First-principles data

At the PBEsol level, alpha-PbO2-type titania shows an atomic volume of 10.2 A^3/atom. Experiment gives TiO2 (P42/mnm) a volume of 10.39 Å³/atom (diffraction).